formula, symmetry, system, functional, remark, result, experimental value
Ag3Cu, "Pm-3m, no. 221", -, PET-OMat-S (machine-learned potential), -, lowest optical phonon at the zone centre (negative if imaginary) 99.38 cm⁻¹, -
Sc2VPO8, I-4m2, -, r²SCAN, -, hole mass (harmonic mean over directions) 5.194 m_e, -
SnAl2Fe3, "P-3m1, no. 164", -, LDA, -, elastic constant C13 114.3 GPa; elastic constant C33 370.4 GPa; elastic constant C44 100.5 GPa; largest spin moment on one atom 0.395 μB; magnetocrystalline anisotropy (positive for an easy axis) 0.001 meV/atom; magnetocrystalline anisotropy per volume (positive for an easy axis) 0.010 MJ/m³, -
CdZnCu2Pt4Sc8, "P2/m, no. 10", (001)-plane biaxial strain: -0.8%, GGA-PBEsol, -, volume 17.4 Å³ per atom, -
SnZrNi2O6, "R3, no. 146", magnetic ordering: ferromagnetic, sX-LDA, -, net moment 0.40 μB per atom, -
RuTi3, "Pm-3n, no. 223", -, LDA, without LO-TO splitting, top optical phonon 328 cm⁻¹, -
SrGaSiH, P3m1, -2.4% biaxial strain in the (10-10) plane, r²SCAN, -, volume 18.0 Å³ per atom, unstrained SrGaSiH (P3m1): volume = 19.00 Å³/atom (diffraction)
ZnBa2O3, "P-3m1, no. 164", -, vdW-DF-C09, doubtful: the cell is unstable against strain in DFT, elastic constant C11 35.97 GPa; elastic constant C12 163.8 GPa; elastic constant C13 67.18 GPa; elastic constant C33 158.0 GPa; elastic constant C44 32.08 GPa, -
CsTmTe2, "R-3m, no. 166", -, GGA-PBEsol, -, net moment 0.44 μB per atom, -
Zn12MoCr2, "I4/m, no. 87", -, PET-OMat-S (machine-learned potential), -, lowest optical phonon at the zone centre (negative if imaginary) 68.78 cm⁻¹, -
SbS2, "C2/m, no. 12", -, HSE06+D3, -, density 3.951 g/cm³; mean distance to the nearest neighbour 2.305 Å; lattice constant a 12.32 Å; lattice constant b 3.890 Å; lattice constant c 7.017 Å; β of the conventional cell 111.7 °, -
Np, "P4/nmm, no. 129", (001)-plane biaxial strain: +2.4%, SOGGA11, -, volume 16.9 Å³ per atom, unstrained Np (Pnma): volume = 19.22 Å³/atom (diffraction)
CdMnTe2, R3m, -, GGA-PBEsol, not the ground state, net moment 1.25 μB per atom, -
MgHg2S3, Cc, +1.2% uniaxial strain along [010], GGA-PBEsol, -, "energy relative to the unstrained cell 0.498 meV/atom; uniaxial stress, positive in tension 0.564 GPa", -
AlNa2H5, "P4/mmm, no. 123", -, mBEEF, -, energy of formation -0.21 eV per atom, -
SiBi4Te7, "P-3m1, no. 164", -, r2SCAN+rVV10, -, volume 33.2 Å³ per atom, -
Sn8Co4Mg4CaSr2Ba, "I4/mmm, no. 139", -, GGA-PBEsol, -, density of states within about 0.4 eV of the Fermi level 0.608 states/eV per atom, -
In5P2As2Sb, "R3m, no. 160", -, PET-OMAD-S (machine-learned potential), without LO-TO splitting, top optical phonon 309 cm⁻¹, -
Nb2CrCN2, "I4/mmm, no. 139", -, r²SCAN, -, density of states within about 0.2 eV of the Fermi level 0.386 states/eV per atom; spin polarisation near the Fermi level 22.19 %; largest spin moment on one atom 2.607 μB, -
BaCF, "C2/m, no. 12", "[100], [010] shear strain component = +3%", HSE, -, computed band gap 4.60 eV, -
BaBiF6, C2/m, -, LDA, -, volume 14.9 Å³ per atom, -
LiPt, "Pmmn, no. 59", -, r²SCAN, -, density of states within about 0.2 eV of the Fermi level 0.516 states/eV per atom; mean Fermi velocity 4.761 10⁵ m/s, -
cristobalite-type GeO2, "P4_12_12, no. 92", "under uniaxial strain of -2.4% in the [110] direction, other dimensions fixed", B3PW91, -, computed smallest direct gap 5.574 eV, "unstrained GeO2 (rutile, P42/mnm): band gap = 4.68 eV (10 K, optical absorption)"
AlCu4Ni2, "R3m, no. 160", -, HSE03, -, net moment 0.17 μB per atom, -